Sc7ZrNiCuGe6 (P-1) was studied in r²SCAN, where its calculated bandgap equals 0.00 eV.
Within r2SCAN+rVV10, Mg30HgZnSe31 (Cm) is found to have a calculated bandgap of 2.06 eV.
NbGeAs (P4/nmm) was studied in r2SCAN+rVV10, where its calculated bandgap equals 0.00 eV.
Ag2GeS3 (Cmc2_1) was studied in HSE, where its calculated bandgap equals 1.64 eV. Measurements on Ag2GeS3 (Cmc21) find a band gap of 1.98 eV (optical absorption edge).
RbNa3O2 (R-3m) was studied in r2SCAN+rVV10, where its calculated bandgap equals 1.52 eV.
Within r2SCAN+U, Co35BO35N (Pm) is found to have a calculated bandgap of 1.15 eV.
Within r2SCAN+rVV10, In3AsSe3 (Pmm2) is found to have a calculated bandgap of 0.52 eV.
Within G0W0 with spin-orbit coupling, NaLa(O2)2 (P-1) is found to have a calculated bandgap of 6.42 eV.
Ca15ZnO16 (F-43m) was studied in r2SCAN0, where its calculated bandgap equals 6.59 eV.
Sr2C3 (C2/m) was studied in HSE, where its calculated bandgap equals 1.21 eV.
Within GW (G0W0@r2SCAN), LiAlSi2As4 (I-4) (start: r²SCAN) is found to have a calculated bandgap of 2.04 eV.
PbHfO4 (P21212) was studied in r²SCAN, where its calculated bandgap equals 1.82 eV.